ordered Zr$_{0.5}$Hf$_{0.5}$N (Pmmn, no. 59); PBEsol; ΔE$_f$: -1.98 eV/atom
Zr$_3$Ir$_6$Fe$_2$Co (C2/m, no. 12); r2SCAN (remark: doubtful: the cell isn't fully relaxed); min. optical phonon freq. at Γ (imag. as negative): -199.2 cm^-1
Ta2PtPd (Cmmm); r2SCAN; ΔE$_f$: -0.49 eV/atom
ZnO2 (Pa-3); r2SCAN; ΔE$_f$: -0.88 eV/atom; vs expt.: formation enthalpy = -300 kJ/mol
Cd$_2$HgSe$_3$ (Cc, no. 9), ε$_{biax}$ = -0.75% in the (001) plane; r2SCAN; min. optical phonon freq. at Γ (imag. as negative): 23.19 cm^-1
MnP-type nickel monosilicide (Pnma, no. 62), uniaxial strain ε = +1% along [100]; HSE12; V/N: 11.7 Å^3/atom; vs expt.: unstrained NiSi (Pnma): volume = 12.15 Å³/atom (diffraction)
Ta4MoW5 (P4/mmm); HSE06 (remark: without LO-TO splitting); maximum zone-center phonon frequency (no LO-TO splitting): 264 cm^-1
RbPbTlBr$_6$ (P312, no. 149), (11$\bar{2}$0) biaxial strain, ε$_∥$ = +1.5%, ε$_⊥$ = 0; HSE06; theoretical min. direct gap: 2.491 eV
ordered Cd$_{0.5}$Hg$_{0.25}$Mg$_{0.25}$Te (Pmm2, no. 25); PBEsol; speed of sound (shear waves, polycrystal): 1.513 km s⁻¹; θ$_D$^el: 156.2 K
Mg$_2$Cu$_3$S$_4$Te (R3m, no. 160); PET-OMat-S (machine-learned potential); min. optical phonon freq. at Γ (imag. as negative): 20.87 cm^-1
ordered Cd$_{0.5}$Zn$_{0.5}$Al$_2$O$_4$ (R3m, no. 160); LDA (remark: doubtful); hole conductivity effective mass (directional harmonic mean): 2.012 m_0
MoZn$_2$Ga (P4/mmm, no. 123); BLYP (remark: without LO-TO splitting); maximum zone-center phonon frequency (no LO-TO splitting): 212 cm^-1
Sn$_3$S$_4$Se$_2$ (P3m1, no. 156); rVV10; min. optical phonon freq. at Γ (imag. as negative): 22.44 cm^-1
CoNi$_3$Mn$_2$ (P3m1, no. 156); HSE06 (remark: doubtful); V/N: 13.5 Å^3/atom
MnGa2Se4 (I-4), -2.4% biaxial strain in the (001) plane; B3LYP; V/N: 26.3 Å^3/atom; vs expt.: unstrained MnGa2Se4 (I-4): volume = 24.76 Å³/atom (diffraction)
CsCl-type LiPd; PBEsol; a-axis length: 2.940 Å; density ρ: 7.411 g/cm3; ⟨d$_{NN}$⟩: 2.546 Å; average distance from Li to its 8 nearest neighbors: 2.546 Å; vs expt.: a = 2.986 Å (diffraction)
ordered CuIn$_{0.5}$Al$_{0.5}$Te$_2$ (I$\bar{4}$2m, no. 121); r2SCAN (remark: doubtful); electron effective mass: 0.10 m_0
TiAg$_2$ (P4/nmm, no. 129); optB88-vdW; ΔE$_f$: -0.05 eV/atom
Mn$_2$NiMoO$_6$ (R3, no. 146); optB88-vdW (remark: doubtful: it includes the strain energy of another functional's geometry); ΔE$_f$: -1.73 eV/atom
CdHgZn2Se4 (P-42m), +1.5% shear strain between [110] and [001]; MACE-MPA-0 (machine-learned potential); min. optical phonon freq. at Γ (imag. as negative): 29.49 cm^-1
ordered K$_{0.5}$Na$_{0.5}$MgP (P4mm, no. 99); PBEsol; ε(0): 14.7
ordered RbAgSe$_{0.5}$Te$_{0.5}$ (P$\bar{6}$m2, no. 187); PBEsol; B$_0$: 29 GPa
AgCuIn$_2$Te$_4$ (I$\bar{4}$2m, no. 121), ε$_{biax}$ = -1% in the (001) plane; r2SCAN; a-axis length: 6.307 Å; lattice constant c: 12.82 Å; density ρ: 5.936 g/cm3; ⟨d$_{NN}$⟩: 2.662 Å; shortest Cu–neighbor distance in the first coordination shell: 2.574 Å; maximum first-shell Cu–neighbour separation r$_{max}$: 2.574 Å
Mg$_6$SeTe$_5$ (R3, no. 146), (10$\bar{1}$0) biaxial strain, ε$_∥$ = +3%, ε$_⊥$ = 0; r2SCAN; strain energy E$_s$: 15.23 meV atom⁻¹; avg. in-plane stress (+ = tension): 2.372 GPa
Ba$_2$RuZnO$_6$ (Fm$\bar{3}$m, no. 225), uniaxial strain ε = +2% along [111]; LDA (remark: not the ground state); net spin moment: 0.18 μB per atom
TlPF$_4$ (C2, no. 5); PBEsol; V/N: 18.3 Å^3/atom
W$_2$Ni (Cmmm, no. 65); AM05; DOS near E$_F$ (about ±0.2 eV): 0.729 states/eV per atom
Ta2Nb3N5 (P-6m2); mBEEF; DOS near E$_F$ (about ±0.2 eV): 0.062 states/eV per atom
Ti$_2$MoAl$_5$ (Pmmm, no. 47); HSE12s; V/N: 15.4 Å^3/atom
YAu$_2$Si$_2$ (I4/mmm, no. 139); PBEsol; ΔE$_f$: -0.65 eV/atom
vanadium ditelluride (P$\bar{3}$m1, no. 164); LDA; theoretical bandgap: 0.00 eV
KAsTe2 (R3m); PBEsol; V/N: 31.3 Å^3/atom